formula	symmetry	system	experimental value	method	remark	cell volume per atom [Å3/atom]
AlGa$_{2}$PSb$_{2}$	P3m1, trigonal	+0.75% equibiaxial strain in (0001)	-	PET-MAD-S 1.6 (machine-learned potential)	-	26.5
distrontium rhodate (Sr$_{2}$RhO$_{4}$)	I4/mmm, tetragonal	-	-	DFT-PBE	-	14.0
Hf$_{2}$P$_{3}$I$_{3}$	Pm, monoclinic	-2% equibiaxial strain in (001)	-	PBE+D3(BJ)	-	28.2
TiZrCd2O6	No. 123	-	-	DFT-PBEsol	-	12.6
Au$_{2}$Rb$_{2}$I$_{5}$Cl	Cm, monoclinic	-	-	PET-OMat-S (machine-learned potential)	-	42.9
AuCoTi$_{2}$P$_{2}$	Pmn2$_{1}$, orthorhombic	-	-	DFT-PBE	-	14.2
calcium pernitride (CaN$_{2}$)	I4/mmm, tetragonal	-	-	RPBE	-	13.6
MoW$_{3}$O$_{12}$	Pmm2, orthorhombic	+1.5% [010] uniaxial strain	-	DFT-PBEsol	-	14.0
yttrium(III) oxide (Y$_{2}$O$_{3}$)	P6/mmm, hexagonal	initial structure: P321	Y2O3 (Ia-3): volume 14.90 Å³/atom (295 K, diffraction)	MACE-MPA-0+D3(BJ) (machine-learned potential)	-	18.8
sodium zinc orthosilicate (Na$_{2}$ZnSiO$_{4}$)	Pc, monoclinic	-2.4% equibiaxial strain in (001)	unstrained Na2ZnSiO4 (Pc): volume 12.51 Å³/atom (diffraction)	DFT-PBE	-	12.8
Hf$_{2}$Ba$_{2}$O$_{5}$S	Pmmm, orthorhombic	at 3 GPa	-	PET-OMat-S (machine-learned potential)	-	16.3
BiCsF$_{4}$	R$\bar{3}$m, rhombohedral	-	-	DFT (LDA)	-	18.9
Ge$_{2}$STe	Cm, monoclinic	-1.2% [100] uniaxial strain	-	SevenNet-0 (machine-learned potential)	doubtful: it relaxed to a cell whose proportions differ from the given one's by over 8%	26.5
YLaF$_{6}$	P2/m, monoclinic	-	-	PW91	-	16.4
WVO4	Immm	-	-	DFT-PBEsol	-	10.4
GeSi$_{3}$C$_{3}$Sn	P3m1, trigonal	at 1 GPa	-	GFN1-xTB (tight binding)	-	14.0